Computed values

| Formula | Space group | Case | Method | Remark | Result | experiment |
|---|---|---|---|---|---|---|
| La$_2$PtS | R$\bar{3}$m, No. 166 | - | HSE | - | volume 27.1 Å³/atom | - |
| Mo2Cr3Fe | R-3m | +3% uniaxial strain along [11-20], other dimensions held | r²SCAN | - | density of states within about 0.2 eV of the Fermi level 1.430 states/eV per atom; energy relative to the unstrained cell 14.23 meV/atom; uniaxial stress, positive in tension 11.59 GPa | - |
| InGa$_2$BSb$_4$ | Pm, No. 6 | - | MACE-MPA-0 (machine-learned potential) | - | lowest optical phonon at the zone centre (negative if imaginary) 35.61 cm⁻¹ | - |
| NaRb$_2$TlF$_6$ | R$\bar{3}$, No. 148 | - | LDA | - | theoretical smallest direct gap 3.580 eV | - |
| Li$_2$ZnGeSe$_4$ | I$\bar{4}$2m, No. 121 | - | GW (G0W0 from r2SCAN) | - | theoretical band gap 2.81 eV | Li2ZnGeSe4 (monoclinic, Pc): band gap = 1.86 eV |
| HfNb$_2$N | P4/nmm, No. 129 | biaxial ε$_∥$ = +3%, (001) plane | PET-MAD-S 1.6 (machine-learned potential) | - | lowest optical phonon at the zone centre (negative if imaginary) 67.40 cm⁻¹ | - |
| K$_2$PCl$_5$ | I4mm, No. 107 | - | r2SCAN+D3(BJ) | - | static dielectric constant 9.5 | - |
| Zr$_3$S$_2$Se$_4$ | P$\bar{3}$m1, No. 164 | - | r2SCAN+rVV10 | - | lowest optical phonon at the zone centre (negative if imaginary) 21.35 cm⁻¹ | - |
| TaO | Fm-3m | - | r²SCAN | - | density of states within about 0.4 eV of the Fermi level 0.620 states/eV per atom | - |
| VCr$_3$Ru$_4$ | Im$\bar{3}$m, No. 229 | - | PBEsol+DMFT | - | largest lasting moment of a d shell in the paramagnet 1.706 μB; largest instantaneous moment of a d shell 2.585 μB; mass enhancement of the quasiparticles 2.432 | - |
| CdGeTeO$_6$ | P312, No. 149 | - | LAK | - | theoretical band gap 2.78 eV | - |
| Al$_2$B$_3$As$_3$Sb$_2$ | Imm2, No. 44 | external pressure of 16 GPa | MACE-MPA-0 (machine-learned potential) | doubtful: it relaxed to a cell whose proportions differ from the given one's by over 8% | volume 16.7 Å³/atom | - |
| VMoP$_2$ | Pmc2$_1$, No. 26 | superlattice, 2/2 stacking | r²SCAN | - | density of states within about 0.4 eV of the Fermi level 0.496 states/eV per atom | - |
| ordered NaHf$_{1.5}$Zr$_{0.5}$N$_3$ | Cm, No. 8 | - | HSE | doubtful: it includes the strain energy of another functional's geometry | energy of mixing from NaHf2N3 and NaZr2N3 in the P-3m1 structure 0.219 meV/atom | - |
| ordered Zr$_{0.75}$Ti$_{0.25}$O$_2$ | P$\bar{4}$3m, No. 215 | biaxial ε$_∥$ = +1.6%, (001) plane | rigid-ion Morse (force field) | - | energy relative to the unstrained cell 9.647 meV/atom; mean in-plane stress, positive in tension 8.426 GPa | - |
| ZnHOF | Pmn2$_1$, No. 31 | - | LDA | doubtful: it includes the strain energy of another functional's geometry | energy relative to the R3m structure -5.95 meV/atom | - |
| Hf2GeS4Se2 | Cm | -1.5% uniaxial strain along [010] | LDA | - | volume 21.6 Å³/atom | - |
| Al$_6$Si$_5$ | R$\bar{3}$c, No. 167 | biaxial ε$_∥$ = -1.6%, (0001) plane | r²SCAN | - | volume 18.8 Å³/atom | - |
| MoSi2-type Zr2Pd | I4/mmm | +4.5% shear strain between [110] and [001] | r²SCAN | - | mean distance to the nearest neighbour 2.821 Å; shortest distance from Zr to its first shell of neighbours 2.821 Å; longest distance from Zr to its first shell of neighbours 3.702 Å | - |
| alpha-BeCl2 | Ibam | - | rev-vdW-DF2 | - | theoretical smallest direct gap 6.567 eV | - |
| CuCNSe | R3m, No. 160 | - | GGA-PBEsol | - | volume 19.2 Å³/atom | - |
| MoSe3 | P21/c | - | GGA-PBEsol | - | mean distance from the Se site to its first shell of neighbours 2.456 Å | - |
| Ca2BiSb2 | Immm | -2.4% biaxial strain in the (100) plane | rev-vdW-DF2 | - | volume 30.3 Å³/atom | - |
| ilmenite-type MnTiO$_3$ | - | - | r²SCAN | - | volume 10.7 Å³/atom | volume = 10.89 Å³/atom (diffraction) |
| Cd$_2$HgSe$_2$Te | P3m1, No. 156 | - | Stillinger-Weber (force field) | - | lowest optical phonon at the zone centre (negative if imaginary) 42.47 cm⁻¹ | - |
| ordered Mg$_{0.8}$Zn$_{0.2}$O | Immm, No. 71 | external pressure of 6 GPa | GGA-PBEsol | without LO-TO splitting | highest zone-center phonon 632 cm-1 | - |
| Sc$_2$AlN$_3$ | Immm, No. 71 | [010] axis strained uniaxially by +3.6% | DD-RSH-CAM | - | theoretical smallest direct gap 3.197 eV | - |
| WSe3 | Pbcm | - | GGA-PBEsol | - | formation energy 0.20 eV/atom | - |
| Ag2Zn2AlGaS6 | P1 | - | r2SCAN+D4 | - | formation energy -0.87 eV/atom | - |
| AgGaSn$_2$ | P4/mmm, No. 123 | - | GGA-PBEsol | - | lowest optical phonon at the zone centre (negative if imaginary) 46.65 cm⁻¹ | - |
| Ba$_2$HgO$_3$ | R$\bar{3}$m, No. 166 | - | GGA-PBEsol | - | hole mass (harmonic mean over directions) 1.576 m_e; shear modulus (Hill average) 12.05 GPa; Young's modulus (Hill average) 33.95 GPa; elastic constant C11 78.80 GPa; elastic constant C12 44.19 GPa | - |
| VCr$_3$W$_2$ | Amm2, No. 38 | - | WC | - | volume 13.1 Å³/atom | - |